Crystal  Space group  Case  Method  Computed band gap E$_g$ [eV]  experiment
o-HfO$_2$  Pca2$_1$  (100) surface plane, film thickness 10.4 Å  DFT (PBEsol)  4.12  bulk HfO2 (monoclinic, P21/c): band gap = 5.8 eV
ordered BiSbS$_{1.5}$Te$_{1.5}$  Cm  nanosheet, 1-layer slab  PBE0@PBE  2.06  -
TiGa$_3$O$_6$  R3  -  WC  0.00  -
PbSb2O6-type CaSb$_2$O$_6$  P$\bar{3}$1m  (11$\bar{2}$0) surface plane, film thickness 7.9 Å  DFT (PBE)  1.64  bulk CaSb2O6 (layered structure, P-31m): band gap = 3.6 eV
ordered InSe$_{0.5}$S$_{0.5}$  P$\bar{3}$m1  nanosheet, 2L  r²SCAN+D3(BJ)  1.70  -
Rb$_2$Se$_3$  Cmc2$_1$  (110) surface plane, film thickness 18.7 Å  PBE+D3  0.84  -
Ge$_2$BiSb$_3$Te$_4$Se$_4$  Cm  -  PW91  0.00  -
BiSbSeTe$_2$  P2$_1$/m  nanosheet, 2L  PBE+D3(BJ)  0.44  -
CuGaBr$_4$  P2/m  -  HSE06 hybrid DFT  1.56  -
ordered InP$_{0.4}$Sb$_{0.6}$  Imm2  (100) surface plane, film thickness 4.4 Å  DFT-LDA  1.31  -
WZ GaAs  -  (11$\bar{2}$0) surface plane, film thickness 10.1 Å  RPBE  1.18  bulk GaAs (zincblende, F-43m): band gap = 1.42 eV (300 K, spectroscopic ellipsometry)
wurtzite CdTe  P6$_3$mc  -  r2SCAN meta-GGA  1.21  CdTe (wurtzite, P63mc): band gap = 1.53 eV (nanostructure, micro-photoluminescence)